Computed values

an optimally tuned hybrid (PBE-based) predicts that MgZnTi₂O₆ (R3) has a tuned share of exact exchange at short range of 23.5 % and a spread of the Wannier function that it's tuned on of 1.06 Å².

r²SCAN predicts that ThBe2C2 (P-3m1) has a formation energy of -0.1 eV/atom.

GGA-PBE predicts that TbReSi2 (Cmcm) has a density of 9.19 g/cm³, an energy above competing phases of 105 meV/atom and a states at Fermi level of 0.53 per eV per atom.

r2SCAN+rVV10 predicts that TlPO₃ (P3̄1c) has a net magnetic moment of 0.0 μB/atom.

GGA-PBE predicts that Cs₄Fe₄O₇F₂ (P3̄) has a net magnetic moment of 0.0 μB/atom.

GGA-PBEsol gives ScRh₃B (P4/m) a computed band gap of 0.0 eV.

r²SCAN gives AuUO₄ (P2₁/c) a volume of 14 Å³/atom.

GGA-PBE gives K₃OCl (Pm3̄m) a volume of 28 Å³/atom.

r2SCAN+rVV10 predicts that Cs₂NaPdCl₆ (I4/mmm) has a formation energy of -1.7 eV/atom.

r2SCAN+rVV10 predicts that Rb₈As₂Te₉ (P1̄) has a mass that the first step takes up as O2 of 3.2 %.

r2SCAN+rVV10 predicts that Au₂ICl (Cmm2) has a net magnetic moment of 0.0 μB/atom.

GGA-PBE gives LiF (Fm3̄m) a volume of 8 Å³/atom. In the lab, it shows a volume of 8.17 Å³/atom (diffraction).